Computed values

[PET-OMat-S (machine-learned potential)] Si2N2O (Cmc21), -4.5% biaxial strain in the (010) plane: volume = 11.3 A^3/atom [expt.: unstrained Si2N2O (Cmc21): volume = 11.70 Å³/atom (diffraction)]
[PET-MAD-S 1.6 (machine-learned potential)] TiHf₄C₂N₃ (R3m, no. 160), +1.5% uniaxial strain along [0001]: volume = 11.7 A^3/atom
[PBE] GaCuSeTe (Cc, no. 9): volume = 25.4 A^3/atom
[PET-OMAD-S (machine-learned potential)] Cu₃Pd₃Sb₂ (R3̄m, no. 166), at 4 GPa: volume = 14.7 A^3/atom
[r²SCAN] PbK₂Br₆ (P4/mnc, no. 128): volume = 34.1 A^3/atom
[MACE-MPA-0 (machine-learned potential)] Al₂GaInP₄ (R3m, no. 160), +1.5% biaxial strain in the (10-10) plane: volume = 22.6 A^3/atom
[LDA] Zn₂Na₂CTe (Pmm2, no. 25): volume = 19.9 A^3/atom
[PBEsol] MnTa₄S₈ (P6₃/mmc, no. 194) (remark: not the ground state): volume = 17.2 A^3/atom
[PBEsol] LuBa2Cu3O6 (P4/mmm), -1% biaxial strain in the (110) plane: volume = 14.0 A^3/atom [expt.: unstrained LuBa2Cu3O6 (P4/mmm): volume = 14.55 Å³/atom (diffraction)]
[PET-MAD-S 1.6 (machine-learned potential)] cubic perovskite MoBaO₃, at 10 GPa: volume = 12.5 A^3/atom
[SevenNet-l3i5 (machine-learned potential)] Mo₂WTa (P2/m, no. 10), +2% biaxial strain in the (001) plane: volume = 16.7 A^3/atom
[WC] rock-salt gallium nitride: volume = 9.6 A^3/atom [expt.: GaN (P63mc): volume = 11.52 Å³/atom (diffraction)]
[PBE+D3(BJ)] Sb₂SSeI₂ (Pmn2₁, no. 31): volume = 29.8 A^3/atom
[PET-MAD-S 1.6 (machine-learned potential)] CrTiP (P6̄2m, no. 189), at 10 GPa: volume = 12.1 A^3/atom [expt.: CrTiP (P-62m) at ambient pressure: volume = 12.96 Å³/atom (diffraction)]
[PET-OMAD-S (machine-learned potential)] HfNb3 (P-6m2): volume = 18.8 A^3/atom
[PBE+D3(BJ)] HfSeTe (P3m1, no. 156), +2% uniaxial strain along [11-20]: volume = 26.7 A^3/atom
[GFN1-xTB (tight binding)] Ni₃CoSi₄ (Pm, no. 6), at 4 GPa: volume = 12.8 A^3/atom
[PBE] TiMo (R-3m): volume = 16.3 A^3/atom
[optB88-vdW] titanium monosilicide (Cmmm, no. 65): volume = 14.7 A^3/atom
[r2SCAN+SOC] cobalt aluminide (P2₁3, no. 198): volume = 11.8 A^3/atom
[PBEsol] SnCsClI₂ (P4/mmm, no. 123), at 2 GPa: volume = 38.7 A^3/atom
[PET-OMat-S (machine-learned potential)] cubic double perovskite Pb₂CoTeO₆, +3% biaxial strain in the (001) plane (remark: not the ground state): volume = 13.7 A^3/atom [expt.: unstrained Pb2CoTeO6 (Fm-3m): volume = 12.82 Å³/atom (diffraction)]
[SevenNet-l3i5+D3(BJ) (machine-learned potential)] bismuth antimonate (Cmmm, no. 65), at 12 GPa: volume = 13.4 A^3/atom [expt.: BiSbO4 (C2/c) at ambient pressure: volume = 12.86 Å³/atom (293 K, diffraction)]
[r²SCAN] MnBaSb₂ (I4/mmm, no. 139), -1.5% uniaxial strain along [110]: volume = 30.8 A^3/atom [expt.: unstrained MnBaSb2 (I4/mmm): volume = 31.22 Å³/atom (diffraction)]